[DFT (PBE)] lacunar spinel AlMo4S8 in F-43m: volume = 18.1 Å³ per atom [experiment: volume = 17.65 Å³/atom (diffraction)]